{"formula": "(100) CdSb2 surface", "sg": "I4122", "case": "top layer Sb, then 2 Cd, from the bulk band edges", "xc": "r2SCAN+rVV10", "IP [eV]": 5.11}
{"formula": "(001) AgCuAl2S4 surface", "sg": "I-42m", "case": "top layer Ag (out of AgCu), then 2 S, from the bulk band edges", "xc": "r2SCAN", "IP [eV]": 4.51}
{"formula": "(110) Sr5Sn2P6 surface", "sg": "Pbam", "case": "top layer Sr, then P, Sr and SnP2, from the bulk band edges", "xc": "HSE06", "IP [eV]": 2.14}
{"formula": "SrTiO3", "sg": "Imma", "case": "(011) surface, ending in O over Ti, from the bulk band edges", "xc": "r2SCAN", "IP [eV]": 7.46, "experiment": "SrTiO3 (cubic perovskite, Pm-3m): ionisation energy 7.5 eV ((001) face, photoelectron spectroscopy)"}